Calculated properties

## Tl<sub>3</sub>InSe<sub>4</sub> (space group I-42m, #121)
r2SCAN+rVV10 results
density: 7.72 g/cm³
energy above competing phases: 1 meV/atom
cohesive energy: 3.08 eV/atom

## NiCuAl<sub>3</sub> (space group P3m1, #156)
r2SCAN results
bulk modulus: 132 GPa

## LuMg<sub>2</sub>S<sub>3</sub> (space group P-3m1, #164), (10-13) face
r2SCAN+rVV10 results
surface energy: 0.8 J/m²

## Ta<sub>6</sub>Mo<sub>2</sub>FeBe<sub>3</sub> (space group P-3m1, #164)
r2SCAN results
formation energy: 0.0 eV per atom

## Li<sub>3</sub>Zr<sub>4</sub>Ni<sub>4</sub>In<sub>3</sub>Pb (space group R3m, #160)
HSE06 results
calculated least direct gap: 0.72 eV
density: 7.87 g/cm³
energy above competing phases: 20 meV/atom

## LuHfB<sub>4</sub> (space group P6/mmm, #191), (0001) face
r2SCAN results
work function: 3.2 eV

## AgHg<sub>2</sub>GaS<sub>4</sub> (space group I-42m, #121)
TASK results
calculated excess of the least direct gap over the band gap in TASK: 0.00 eV

## BaCaAlTaO6 (space group F-43m)
r2SCAN results
volume: 12 Å³ per atom

## K<sub>4</sub>Ga<sub>3</sub>AlO<sub>8</sub> (space group Pca2<sub>1</sub>, #29)
r2SCAN results
net magnetic moment: 0.0 μB per atom

## Hg5S4O14 (space group C2)
rev-vdW-DF2 results
formation energy: -1.0 eV per atom

## BaSrMgP2 (space group Cmc21), (021) surface
r2SCAN+rVV10 results
remark: may be polar
surface energy: 0.9 J/m²

## Bi<sub>3</sub>S<sub>4</sub>Cl (space group R3m, #160), (01-12) face
r2SCAN results
remark: perhaps lowered by a distortion
surface energy: 0.3 J/m²

## LiSb<sub>3</sub>Te<sub>2</sub> (space group P-3m1, #164)
PBEsol results
shear modulus: 26 GPa
Young's modulus: 65 GPa

## Cu<sub>3</sub>WSbTe<sub>3</sub> (space group R3m, #160), temperature: 900, bands: hse06, carriers: electrons, doping: 19
strained cells' levels (r2SCAN, without spin-orbit coupling) results
electrons' deformation potential: 0.6 eV

## Zr<sub>2</sub>InN (space group P6<sub>3</sub>/mmc, #194)
r2SCAN+rVV10 results
density: 7.46 g/cm³
energy above competing phases: -15 meV/atom
cohesive energy: 6.12 eV/atom
states at Fermi level: 0.40 per eV per atom
measured: density 7.53 g/cm³ (hexagonal, X-ray density)

## HfSiO4 (space group I41/amd), temperature: 300
r2SCAN results
lattice thermal conductivity along c at 300 K by the Boltzmann equation in r2SCAN: 22.22 W/(m K)
ratio of the lattice thermal conductivity to the linear expansion at 300 K in r2SCAN: 7.24 MW/m
measured: thermal conductivity 13.3 W/(m K) (polycrystal, 97.6% dense, 303 K, laser flash and hot disk)

## zinc-blende carborundum
the Wannier-Mott model (on r2SCAN's masses and permittivity) results
remark: by the Wannier-Mott model
calculated binding energy of the exciton that the optical gap counts: 0.07 eV

## Be3TeS2 (space group Cmc21)
r2SCAN results
electronic permittivity by r2SCAN: 5.84

## KSbO3 (space group Cmcm)
r2SCAN results
volume: 14 Å³ per atom
measured: KSbO3 (R-3): volume 15.11 Å³/atom (diffraction)

## A15 Mo<sub>3</sub>Ir, (111) face
PBEsol results
work function: 4.4 eV

## AgBiS2 (space group C2/c)
Slack's formula on r2SCAN's elastic constants results
lattice thermal conductivity at 300 K by Slack's formula: 0.6 W/(m K)
measured: AgBiS2 (phase not stated): thermal conductivity 0.68 W/(m K) (298 K, lattice part, n-type)

## HfTa<sub>2</sub>O<sub>6</sub> (space group P4<sub>2</sub>/mnm, #136)
r2SCAN results
shear modulus: 100 GPa
Young's modulus: 266 GPa

## CaDyTiNbO<sub>4</sub>N<sub>2</sub> (space group P2<sub>1</sub>, #4)
r2SCAN results
remark: 4f moments left out
net magnetic moment: 0.0 μB per atom

## SrCaCoN2 (space group C2/m)
r2SCAN results
bulk modulus: 52 GPa

## L10 NiCu
r2SCAN, from the optical spectrum results
plasma energy of the free electrons: 6.39 eV

## layered lithium niobite, start: r²SCAN
G₀W₀@r2SCAN results
least direct gap by G0W0 from r2SCAN: 2.46 eV
excess of the least direct gap over the band gap by G0W0 from r2SCAN: 0.00 eV

## olivine-type lithium nickel phosphate
r2SCAN+U results
volume: 10 Å³ per atom
measured: volume 9.81 Å³/atom (diffraction)

## lithium triniobate (LiNb<sub>3</sub>O<sub>8</sub>) (space group C2/c, #15)
HSE06 results
remark: without LO-TO splitting
highest zone-center phonon frequency: 915 cm⁻¹

## zinc germanium diarsenide (ZnGeAs<sub>2</sub>) (space group Pmc2<sub>1</sub>, #26)
HSE06 results
calculated least direct gap: 0.44 eV
measured: ZnGeAs2 (I-42d): band gap 1.15 eV

## LuWB<sub>4</sub> (space group Pbam, #55), (110) face
r2SCAN results
surface energy: 2.8 J/m²

## Zr<sub>3</sub>Ti<sub>5</sub>Re (space group P1, #1)
r2SCAN results
bulk modulus: 110 GPa

## NaMoF<sub>4</sub> (space group P2<sub>1</sub>/c, #14)
HSE06 results
calculated least direct gap: 3.91 eV